GGA-PBEsol predicts that titanium disilicide (I4/mmm) has a density of states within about 0.2 eV of the Fermi energy of 0.782 states/eV per atom, a ⟨v$_F$⟩ of 4.270 10⁵ m/s, a Drude plasma energy ħω_p averaged over directions of 5.952 eV, an unscreened plasma energy in the basal plane of 6.158 eV, an ω$_p$ ∥ c of 5.519 eV and a ρ$_{0λ}$ averaged over transport directions of 7.286 10⁻¹⁶ Ω m². Measurements on TiSi2 (Fddd) find a plasma energy of 4.2 eV (Drude fit to optical constants) and a plasma energy of 4.2 eV (optical). MACE-MPA-0+D3(BJ) (machine-learned potential) gives Pb$_2$SnTiO$_6$ (P4mm) (remark: without LO-TO splitting) a highest phonon wavenumber at q = 0 (without LO–TO splitting) of 714 cm⁻¹. PBE+D3(BJ) gives ordered GaSe$_{0.875}$S$_{0.125}$ (P3m1) (-2.4% biaxial strain in the (0001) plane) a (0001) out-of-plane strain of 1.465 %. GGA-PBE predicts that Ba4SbNbS8 (C2/m) has a ΔH$_f$ of -1.47 eV atom⁻¹.